DFT results

Calculations on Ta3NbC4 (tantalum niobium carbide) [#65] with MACE-MPA-0 (machine-learned potential) yield a bulk modulus of 373 GPa.
Calculations on zinc-blende gallium nitride [#216] (+0.75% biaxial strain in the (001) plane) with Tersoff (force field) yield a volume of 11.4 Å³ per atom. Experimentally, unstrained GaN (P63mc) has a volume of 11.52 Å³/atom (diffraction).